r2SCAN predicts that a Cd dopant on a Hg site (Cd_Hg) in defect chalcopyrite mercury gallium sulfide (#82) (1 in 5) has a unit-cell parameter a of 5.586 Å, a c-axis length of 10.25 Å, a doped-site bond distance d_avg, averaged over the 4 nearest neighbours of 2.545 Å and a volume change per atom of -0.042 %.
LAK predicts that the (100) surface of GeSi5 (Imm2) (3.9 Å film, hydrogen-capped) has an E_vac − E_VBM of 5.31 eV.
In experiments on bulk Na2PdC2 (P-3m1), the smallest direct gap is 2.09 eV (powder, diffuse reflectance). GLLB-SC gives the (11-20) face of Na2PdC2 (#164) (8.9 Å film) a calculated lowest direct bandgap of 2.224 eV.
PET-OMat-S (machine-learned potential) predicts that a neutral native Ga interstitial (Ga_i) in ordered GaP0.25As0.75 (#25) (32-atom cell, from the pure elements) has a ΔE_f of 2.42 eV.
PBE gives a neutral Ge-on-Si antisite defect (Ge_Si) (next to 5 Si and 5 W) in W3Ge2Si4 (#42) (27-atom cell, from the pure elements) a ΔE_f of 0.64 eV.
PBEsol gives Sr substituting for Cs (7-fold site) in Cs2SnSe3 (C2/m) (25% Sr) (remark: doubtful) a net spin magnetisation per cell of 0.229 μ_B and a largest on-site spin moment of 0.045 μ_B.
HSE06@PBE gives a (110) thin film of indium monophosphide (about 13 Å thick, with As for the outermost P) an electron affinity of 3.87 eV.
PBE gives the (100) face of Nb2Mo3 (#12) (19.6 Å film) an electron work function of 3.99 eV.
PBEsol predicts that a Ta dopant on a Sn site (Ta_Sn) in ordered Sn0.25Ge0.25Si0.5O2 (#6) (1 in 4) has a unit-cell parameter a of 4.376 Å, a lattice constant b of 2.859 Å, a c-axis length of 8.901 Å, a doped-site bond distance d_avg, averaged over the 6 nearest neighbours of 2.008 Å and a volume change per atom of 0.011 %.
LDA gives Al2TaNbO8 (Cm) a calculated band-gap energy of 3.55 eV.
LDA gives Br substituting for S (site 2 of 3) in NbMoS3Se (P3m1) (1 in 12) an electronic DOS in a window of about ±0.4 eV centered on the Fermi energy of 0.345 states/eV per atom.
As measured, InS (Pnnm) has a = 4.443, b = 10.642, c = 3.94 Å (diffraction, on the paper's own axes). PBE gives indium(II) sulfide (#58) (remark: doubtful) a unit-cell parameter a of 4.824 Å.